Task: estimate the DFT-PBEsol result for CaBiO3 in No. 148.
Answer: volume 15.0 Å^3/atom

Q: What does DFT (r2SCAN) give for Pt incorporated on the Au sublattice (PtAu) in PdAu2In in No. 123 (on 1 of 16 sublattice sites)?
A: The density of states N(E) averaged over approximately EF ± 0.4 eV is 0.382 states/eV per atom.

Task: estimate the DFT (r2SCAN) result for C incorporated on the N sublattice (CN) in Ca3WN3 in No. 176 (on 1 of 12 sublattice sites).
Answer: cell parameter a 7.556 Å, unit cell dimension c 5.023 Å, average nearest-neighbor distance at the doped site 1.894 Å and per-atom volume change ΔV/V0 0.310 %

Q: What does HSE12s give for tetragonal MnV2O4 in No. 141 (remark: not the ground state)?
A: The maximum local spin moment is 4.300 μ_B.
When MnV2O4 (Fd-3m) is measured, the ordered moment is 4.2 μB (for Mn, roughly, at 5 K, by neutron diffraction, on a powder).

Task: estimate the DFT (r2SCAN) result for TiPdNiAu in No. 119.
Answer: heat of formation -0.46 eV atom⁻¹

Q: What does MACE-MPA-0 (machine-learned potential) give for the (100) Co2PtNi4 surface in No. 44 (6.3 Å thick film)?
A: The surface formation energy is 2.40 J/m2.

Task: estimate the MS-B86bl result for Be incorporated on the Sn sublattice (BeSn) in A15 triniobium tin in No. 223 (on 1 of 8 sublattice sites) (remark: doubtful: it includes the strain energy of another functional's geometry).
Answer: substitution energy E_sub 1.67 eV

Task: estimate the hybrid DFT (HSE06) result for a neutral Te-site vacancy (VTe) in Ti4BTe2 in No. 87 (28-site supercell).
Answer: density of states N(E) averaged over approximately EF ± 0.4 eV 0.538 states/eV per atom

Task: estimate the DFT-PBEsol result for Chevrel-phase Mo6AgSe8.
Answer: density of states N(E) averaged over approximately EF ± 0.4 eV 0.590 states/eV per atom

Q: What does HISS+SOC give for the (010) surface of GaAlNSb in Cc (7.5 Å film)?
A: The CBM depth below vacuum is 3.45 eV.

Q: What does DFT (r2SCAN) give for Cd incorporated on the Cu sublattice (CdCu) in SrCuBi in No. 194 (on 1 of 8 sublattice sites)?
A: The calculated energy gap between occupied and unoccupied states is 0.000 eV.

Task: estimate the r²SCAN+SOC result for the (100) Zr2ZnAl surface in No. 139 (6.4 Å thick film).
Answer: surface formation energy 1.66 J/m2

Task: estimate the DFT-PBEsol result for a (101) film of Nb2Pt (about 12 Å thick, with Hf for the outermost Nb).
Answer: mean nearest-neighbour (NN) spacing 2.650 Å, height difference Δz between the highest and lowest atoms 10.66 Å and dNN between a substituted site and the rest of the film 2.626 Å

Task: estimate the SG4 result for Sr4AlGa5 in Amm2.
Answer: heat of formation -0.41 eV atom⁻¹

Task: estimate the hybrid DFT (HSE06) result for Bi incorporated on the Sn sublattice (BiSn) in SnPtO4 in No. 10 (on 1 of 4 sublattice sites) (remark: doubtful: it includes the strain energy of another functional's geometry).
Answer: substitution energy E_sub 3.19 eV

Q: What does PET-OMat-S (machine-learned potential) give for CsRb2Ag3AsP in No. 160?
A: The Hill shear modulus is 5.37 GPa, the Hill Young's modulus EH is 14.58 GPa, the highest Γ-point phonon frequency of the simulation cell is 284.1 cm-1, the energy of mixing ΔE_mix (reference states: CsRb2Ag3As2 and CsRb2Ag3P2, both in space group R-3m) is 0.550 meV atom⁻¹, the ν (Hill average) is 0.357 and the polycrystalline longitudinal elastic wave velocity vl is 2.249 km s⁻¹.

Q: What does DFT (r2SCAN) give for the (110) surface of Hf5CN4 in C2/m (12.1 Å film)?
A: The mean nearest-neighbour (NN) spacing is 2.165 Å, the separation of the film's two opposite outermost atomic planes is 11.15 Å and the minimum atomic pair distance r_min is 1.998 Å.

Q: What does PET-OMat-S (machine-learned potential) give for the (110) FeCoPdNi surface in No. 99 (7.2 Å thick film)?
A: The surface formation energy is 1.97 J/m2.

Task: estimate the MACE-MPA-0 (machine-learned potential) result for La2Y2Ge2O in No. 139.
Answer: B0 60 GPa

Q: What does DFT-PBEsol give for Sn3Ge5S2Se4Te2 in No. 107?
A: The heat of formation is -0.26 eV atom⁻¹.

Q: What does DFT-PBEsol give for Ra2CaWO6 in Fm-3m?
A: The volume is 15.1 Å^3/atom.

Q: What does DFT (r2SCAN) give for Ta incorporated on the Nb sublattice (Ta_{Nb}) (next to 4 Nb and 12 V) in Nb3V8Mo in No. 156 (on 1 of 9 sublattice sites)?
A: The density of states N(E) averaged over approximately EF ± 0.4 eV is 0.824 states/eV per atom.

Task: estimate the hybrid DFT (HSE06) result for InAl4P2Sb3 in No. 8.
Answer: average nearest-neighbor distance around P (CN = 4) 2.435 Å

Q: What does hybrid DFT (HSE06) give for GaAlIn3BP6 in No. 8?
A: The calculated bandgap energy is 1.28 eV.